formula & space group & system & functional & remark & result & experiment \\
\hline
BaPbSn2O6 & Amm2 & +0.5% biaxial strain in the (001) plane & r2SCAN & doubtful & hole conductivity effective mass (directional harmonic mean) 1.344 m_0 & - \\
HfTi$_2$Pt$_4$Sb$_4$ & C2 & - & HSE06 & - & mass density 10.81 g/cm^3; mean distance to the closest neighbouring atom 2.626 angstrom & - \\
C18H16N2O4 & P-1 & at 1.5 GPa & r2SCAN+D3(BJ) & - & calculated energy gap 2.64 eV & - \\
ordered SrMn$_2$Si$_{1.5}$Ge$_{0.5}$ & Amm2 & P = 4 GPa & PBEsol & - & cell length a 5.579 angstrom; lattice parameter b 5.577 angstrom; unit cell dimension c 10.60 angstrom; mass density 5.559 g/cm^3; mean distance to the closest neighbouring atom 2.487 angstrom; minimum first-shell distance around Si 2.324 angstrom & - \\
InNi$_5$ & P$\bar{6}$2m & - & SevenNet-0 (machine-learned potential) & - & incompressibility 151 GPa & - \\
Cd2Ga2O5 & R3m & +1.8% shear strain between [0001] and [11-20] & r2SCAN & - & mean distance to the closest neighbouring atom 2.037 angstrom; minimum first-shell distance around O 1.898 angstrom; d$_{max}$ from O to its first coordination shell 2.209 angstrom & - \\
ordered Cd$_{0.2}$Hg$_{0.8}$Se$_{0.6}$Te$_{0.4}$ & Cm & - & PBEsol & - & incompressibility 47 GPa & - \\
Ca$_4$BiSe$_2$Cl & I4/mmm & - & PBEsol & - & incompressibility 42 GPa & - \\
Zr$_2$TiPtS$_8$ & P2/m & uniaxial strain ∥ [010]: +3.6%, transverse dimensions constant & rev-vdW-DF2 & - & strain energy per atom 11.20 meV/atom; uniaxial stress (tension positive) 4.880 GPa & - \\
SnPt$_3$Te$_8$ & P$\bar{3}$m1 & +1% (0001) biaxial strain & r2SCAN+D3(BJ) & - & cell length a 4.109 angstrom; unit cell dimension c 21.61 angstrom; mass density 9.064 g/cm^3; mean distance to the closest neighbouring atom 2.781 angstrom; minimum first-shell distance around Te 2.707 angstrom; d$_{max}$ from Te to its first coordination shell 3.463 angstrom & - \\
Ga$_2$Al$_4$As$_3$Bi$_3$ & P3m1 & - & r2SCAN+D3(BJ) & - & enthalpy of formation -0.15 eV atom⁻¹ & - \\
ramsdellite TiO$_2$ & - & under uniaxial strain of +2.4% in the [001] direction & GFN1-xTB (tight binding) & - & volume per atom 10.0 Å^3/atom & unstrained TiO2 (Pnma): volume = 11.43 Å³/atom (diffraction) \\
YTi2Al4 & I4/mmm & - & PBEsol+SOC & - & D(E) averaged from about 0.2 eV below to about 0.2 eV above E$_F$ 1.021 states/eV per atom & - \\
C$_{14}$H$_{12}$N$_2$S$_4$ & P$\bar{1}$ & - & HSE06+D3(BJ) & doubtful: it includes the strain energy of another functional's geometry & enthalpy of formation 0.02 eV atom⁻¹ & - \\
ordered HgSn$_{0.5}$Si$_{0.5}$As$_2$ & I$\bar{4}$2m & - & r2SCAN & - & cell length a 5.858 angstrom; unit cell dimension c 12.27 angstrom; mass density 6.687 g/cm^3; mean distance to the closest neighbouring atom 2.486 angstrom & - \\
Nb$_5$Mo & P$\bar{3}$m1 & - & LDA & - & D(E) averaged from about 0.2 eV below to about 0.2 eV above E$_F$ 1.226 states/eV per atom & - \\
ordered Mg$_{0.25}$Cd$_{0.25}$Zn$_{0.5}$O & R3m & - & MACE-MPA-0 (machine-learned potential) & - & volume per atom 13.4 Å^3/atom & - \\
Hf3Zr2MnGaSb2 & Amm2 & spins ferromagnetic & HSE03 & - & D(E) averaged from about 0.4 eV below to about 0.4 eV above E$_F$ 0.425 states/eV per atom; spin polarization near the Fermi level -0.89 %; largest local magnetic moment (spin contribution) 4.463 Bohr magnetons & - \\
Pb3Si13 & R3m & - & PET-OMat-S (machine-learned potential) & - & incompressibility 64 GPa & - \\
Pt5S8Se2 & P-3m1 & at 0.5 GPa & r2SCAN+D3(BJ) & - & volume per atom 18.7 Å^3/atom & - \\
orthorhombic SrMoO$_3$ & - & under uniaxial strain of +0.75% in the [001] direction & HSE12+SOC & - & calculated energy gap 0.00 eV & - \\
Hf$_5$RhCo$_4$ & P4/mmm & - & r2SCAN-L & - & calculated energy gap 0.00 eV & - \\
Y$_2$Re$_2$CSi$_2$ & C2/m & P = 9 GPa & r2SCAN & - & d$_{max}$ from Si to its first coordination shell 2.451 angstrom; ΔV/V -5.231 % & - \\
TiPtGe & P4/nmm & - & PBEsol & - & enthalpy of formation -0.56 eV atom⁻¹ & - \\